Simulation summary

* Ge2HfTa2Zr [I4mm]: PET-MAD-S 1.6 (machine-learned potential) (remark: without LO-TO splitting) highest optical phonon frequency at Γ 229 1/cm
* LaLi2Se4Y [P2/m]: DFT-PBEsol (remark: without LO-TO splitting) highest optical phonon frequency at Γ 259 1/cm
* InLiS2 [Pmn21]: DFT-PBEsol (remark: without LO-TO splitting) highest optical phonon frequency at Γ 423 1/cm [lab value: InLiS2 (Pna21): highest zone-centre phonon 400 cm⁻¹ (at room temperature, by infrared reflectivity, on a single crystal)]
* GaRuSr2 [R3m], at 4.5 GPa: DFT-r2SCAN (remark: without LO-TO splitting) highest optical phonon frequency at Γ 272 1/cm
* NbNi8V3 [Immm], +1% biaxial strain in the (001) plane: CHGNet 0.3.0 (machine-learned potential) (remark: without LO-TO splitting) highest optical phonon frequency at Γ 249 1/cm
* AgCu2SbTe4 [I-42m], at 6 GPa: DFT-PBEsol (remark: without LO-TO splitting) highest optical phonon frequency at Γ 227 1/cm
* Sc2HfInC [P4/mmm], +1.5% uniaxial strain along [110], other dimensions held: DFT-r2SCAN (remark: without LO-TO splitting) highest optical phonon frequency at Γ 533 1/cm
* CaRh4Sn4Sr [Cmmm], +3% uniaxial strain along [001]: PET-OMAD-S (machine-learned potential) (remark: without LO-TO splitting) highest optical phonon frequency at Γ 229 1/cm
* Pd2V [Immm], -1.6% uniaxial strain along [001]: DFT-HSE06 (remark: without LO-TO splitting) highest optical phonon frequency at Γ 231 1/cm
* TiWS2Se2 [P-3m1], at 6 GPa: GFN1-xTB (tight binding) (remark: without LO-TO splitting) highest optical phonon frequency at Γ 410 1/cm
* Eu3MgSe2Te2 [R3m]: PET-OMat-S (machine-learned potential) (remark: without LO-TO splitting) highest optical phonon frequency at Γ 211 1/cm
* AgI2Li4N [Immm]: PET-MAD-S 1.6 (machine-learned potential) (remark: without LO-TO splitting) highest optical phonon frequency at Γ 605 1/cm
* GeHfO4 [Cmmm], +3% biaxial strain in the (001) plane: DFT-PBEsol (remark: without LO-TO splitting) highest optical phonon frequency at Γ 743 1/cm
* AlBiHf [P4/nmm], on the lattice of MgHfBi: DFT-HSE06 (remark: without LO-TO splitting) highest optical phonon frequency at Γ 239 1/cm
* RbK4CuO2Se [P4/mmm]: DFT-r2SCAN (remark: without LO-TO splitting) highest optical phonon frequency at Γ 639 1/cm
* CaF2Sr [R-3m]: vdW-DF3-opt2 (remark: without LO-TO splitting) highest optical phonon frequency at Γ 314 1/cm
* Nb2Mn [I4/mcm]: DFT-PBEsol (remark: without LO-TO splitting) highest optical phonon frequency at Γ 287 1/cm
* As2BeK3Rb [R3m]: DFT-PBEsol (remark: without LO-TO splitting) highest optical phonon frequency at Γ 772 1/cm
* As3In4N [Pmm2]: PET-OMat-S (machine-learned potential) (remark: without LO-TO splitting) highest optical phonon frequency at Γ 448 1/cm
* P5Y [P21/m], -0.8% uniaxial strain along [010]: DFT-r2SCAN (remark: without LO-TO splitting) highest optical phonon frequency at Γ 509 1/cm
* Pb2TiSe2S2 [Fmm2]: DFT-r2SCAN (remark: without LO-TO splitting) highest optical phonon frequency at Γ 430 1/cm
* BaBi2S4 [R-3m], on the lattice of SrBi2S4: rVV10 (remark: without LO-TO splitting) highest optical phonon frequency at Γ 265 1/cm
* Ag2PbS4Zn [I-4], -1.5% biaxial strain in the (001) plane, other dimensions held: PET-OMat-S (machine-learned potential) (remark: without LO-TO splitting) highest optical phonon frequency at Γ 290 1/cm
* CuLaO2 [P63/mmc]: DFT-r2SCAN (remark: without LO-TO splitting) highest optical phonon frequency at Γ 710 1/cm [lab value: CuLaO2 (3-layer polytype, R-3m): highest zone-centre phonon 652 cm⁻¹ (powder, Raman)]